Formula, Symmetry, System, Method, Result, lab value
Pd2InAl, Fm-3m, -, DFT-r2SCAN, magnetic moment per atom 0.0 μ_B/atom, -
BaLaGaO4, P212121, -, TASK, "calculated Eg,dir^TASK − Eg,fund^TASK 0.00 eV", -
Gd3FeO6, Cmc2_1, -, r2SCAN+U, MFP above which phonons contribute half of κL at 600 K from the Boltzmann transport equation with r²SCAN+U 26.1 nm; r2SCAN+U BTE 4ph share of heat-carrying phonon scattering at T = 600 K 9.9 %, -
tetragonal beta-Bi2O3, -, -, DFT-r2SCAN, r2SCAN high-frequency relative permittivity 5.97, -
Bi7O5F11, C2, -, DFT-HSE06, calculated bandgap 5.3 eV, band gap = 4.05 eV (UV-vis diffuse reflectance)
Na2Cu5Si4O14, P-1, -, r2SCAN+U, MFP above which phonons contribute half of κL at 300 K from the Boltzmann transport equation with r²SCAN+U 47.3 nm; r2SCAN+U BTE 4ph share of heat-carrying phonon scattering at T = 300 K 11.4 %, -
Mg2CdTeSe2, Cmc2_1, (110) slab, DFT-r2SCAN, surface energy γ 0.4 J/m2, -
CuAsS2, Pnma, -, HSE06+D3, cell volume per atom 18 Å³ per atom, -
MnVO4, Imma, -, Boltzmann equation in r2SCAN, off-diagonal share of the lattice thermal conductivity at 300 K from r2SCAN Boltzmann transport 3.69 %; mean fractional phonon linewidth at T = 300 K from r²SCAN Boltzmann transport calculations 1.67 %, -
YAu2, Imma, -, DFT-r2SCAN, formation energy -0.8 eV per atom, YAu2 (I4/mmm): formation enthalpy = -253.8 kJ/mol (high-temperature direct synthesis calorimetry)
La4Ir, I4_1/amd, -, DFT-r2SCAN, second-highest principal plasma energy divided by the highest 1; fraction of incident solar radiation absorbed by a flat surface 36 %; luminous transmittance in daylight (10 nm film) 31 %; plasmonic figure of merit −ε′/ε″ at 633 nm 0.62; reflectance R at λ = 633 nm 67 %; absolute reflectance anisotropy between polarizations at 633 nm 13 points, -
Sc2Si, Pnma, (103) slab, r2SCAN+rVV10, WF 3.5 eV, -
SbF3, Ama2, -, optB86b-vdW, formation energy -2.4 eV per atom, "formation enthalpy = -915.5 kJ/mol, or -2.372 eV/atom (orthorhombic, 298 K)"
MgZnS2, P-4m2, -, Boltzmann equation in the hybrid HSE06, "proportion of lattice thermal conductivity due to interband phonon tunnelling at 300 K (Boltzmann transport, HSE06) 1.00 %; κL anisotropy (max/min) at 300 K from the HSE06 phonon BTE 1.25; smallest principal value of the lattice thermal conductivity tensor at 300 K (HSE06) 14.9 W/m·K; average phonon broadening relative to mode frequency at 300 K from the BTE with the HSE06 hybrid functional 0.90 %; HSE06-BTE ⟨κl⟩ at 300 K 17.45 W/m·K", -
Ca2CuO3, Immm, -, r2SCAN+U, MFP above which phonons contribute half of κL at 300 K from the Boltzmann transport equation with r²SCAN+U 17.9 nm; r2SCAN+U BTE 4ph share of heat-carrying phonon scattering at T = 300 K 8.6 %; r2SCAN+U isotope effect P = κ_pure/κ_nat − 1 on the lattice thermal conductivity at 300 K 1.3 %, -
NiIr3, I4/mmm, -, "r2SCAN, from the Fermi surface", directionally averaged Drude plasma energy 6.42 eV, -